Computed values

At the DFT (r2SCAN) level, Al2BeC2 (space group Pnma, no. 62) shows an average volume per atom of 10.0 A^3/atom.
At the DFT (r2SCAN) level, K2OsNbO6 (space group P4/mmm) shows an average volume per atom of 12.2 A^3/atom.
At the r²SCAN+U level, MgCoSi2O6 (space group C2/c) shows an enthalpy of formation of -2.77 eV atom⁻¹.
At the DFT (r2SCAN) level, Rb2VOF4 (space group P4mm) shows an average volume per atom of 18.7 A^3/atom.
According to DFT (PBE), TiGdSi2 (space group Pmn21, no. 31) has a calculated band gap of 0.00 eV.
According to r²SCAN+rVV10, TiRb2I6 (space group P-3m1, no. 164) has an average volume per atom of 39.6 A^3/atom.
At the DFT (r2SCAN) level, ZrCaSiO5 (space group C2/c, no. 15) shows a calculated band gap of 5.09 eV.
At the DFT (PBE) level, CuRb2P (space group Cmcm, no. 63) shows an enthalpy of formation of -0.29 eV atom⁻¹.
At the DFT (r2SCAN) level, SnU3N (space group Pm-3m, no. 221) shows a ρ_calc of 12.42 g/cm³, an E_coh of 5.53 eV atom⁻¹ and a DOS(EF) of 1.144 per eV per atom.
According to DFT (PBE), AlGaO3 (space group R-3, no. 148) has an average volume per atom of 9.4 A^3/atom.
According to r²SCAN+U, MnO (space group P-6m2, no. 187) has a ρ_calc of 5.35 g/cm³ and a signed distance to the hull of all other phases (positive above) of 82 meV atom⁻¹. In the lab, MnO (cubic, Fm-3m) shows a density of 5.37 g/cm³ (298 K).
At the DFT (PBE) level, ReVNaO6 (space group F-43m, no. 216) shows a ρ_calc of 5.54 g/cm³, a signed distance to the hull of all other phases (positive above) of 104 meV atom⁻¹, an E_coh of 5.61 eV atom⁻¹ and a DOS(EF) of 0.18 per eV per atom.
At the DFT (r2SCAN) level, Au2ScSi2 (space group I4/mmm, no. 139) shows a ρ_calc of 9.36 g/cm³, an E_coh of 4.44 eV atom⁻¹ and a DOS(EF) of 0.25 per eV per atom.
According to r²SCAN+U+rVV10, CoCs3Br5 (space group I4/mcm, no. 140) has an enthalpy of formation of -1.64 eV atom⁻¹.
At the DFT (r2SCAN) level, NbPdP8 (space group P-31c) shows a total magnetic moment per atom of 0.07 μB/atom.
According to DFT (r2SCAN), RuTa3C3 (space group P4/mmm, no. 123) has an enthalpy of formation of -0.62 eV atom⁻¹.
According to DFT (r2SCAN), Ni3NbMg2As3 (space group Imm2, no. 44) has a ρ_calc of 6.41 g/cm³, a signed distance to the hull of all other phases (positive above) of -15 meV atom⁻¹ and an E_coh of 4.17 eV atom⁻¹.
According to DFT (r2SCAN), Ga4CoCuS8 (space group C2, no. 5) has a calculated band gap of 0.00 eV.
According to DFT (PBE), GaWV2B5 (space group P-6m2, no. 187) has an average volume per atom of 9.6 A^3/atom.
According to r²SCAN+rVV10, CuCsCl3 (space group P212121, no. 19) has an average volume per atom of 30.1 A^3/atom. In experiments on CuCsCl3 (P6122), the volume is 26.94 Å³/atom (diffraction).
At the DFT (PBE) level, Be2Co7Hf3 (space group R-3m, no. 166) shows a largest atomic magnetic moment of 0.77 μ_B, a μ_0M_s of 0.21 T, a magnitude of the spin polarisation of the Fermi-level density of states of 38 % and an energy of the lowest non-ferromagnetic order relative to the ferromagnetic state of 2 meV per magnetic atom.
At the DFT (r2SCAN) level, Cr5TlTe8 (space group C2/m, no. 12) shows a ρ_calc of 6.46 g/cm³, a signed distance to the hull of all other phases (positive above) of 5 meV atom⁻¹, an E_coh of 3.14 eV atom⁻¹ and a DOS(EF) of 0.29 per eV per atom.
At the r²SCAN+rVV10 level, AlInNa2Se4 (space group I-4, no. 82) shows an average volume per atom of 27.4 A^3/atom.
According to r²SCAN+U, NiBaRbO3 (space group C2/m, no. 12) has a calculated band gap of 1.96 eV.
At the r²SCAN+rVV10 level, TeI2 (space group C2/m, no. 12) shows an enthalpy of formation of -0.04 eV atom⁻¹.
According to r²SCAN+U, SrAcMnFeO6 (space group P4/nmm) has a total magnetic moment per atom of 0.80 μB/atom.
At the DFT (r2SCAN) level, HfTiO4 (space group Cmmm) shows an average volume per atom of 11.5 A^3/atom.
At the r²SCAN linear response, Monte Carlo level, PdTlCl3 (space group Cmcm, no. 63) (transition: Néel) shows a T_N (linear response) of 283 K.
At the DFT (r2SCAN) level, Sn2Au7K4 (space group R-3m, no. 166) shows an average volume per atom of 29.7 A^3/atom.
According to hybrid DFT (HSE06), CuSiO2F2 (space group P21/m) has a calculated band gap of 4.54 eV.
According to DFT (r2SCAN), BeLi3F5 (space group P4/nmm, no. 129) has a calculated band gap of 8.61 eV.
According to DFT (PBEsol), M-type TaLuO4 (space group C2/c, no. 15) has an enthalpy of formation of -3.29 eV atom⁻¹.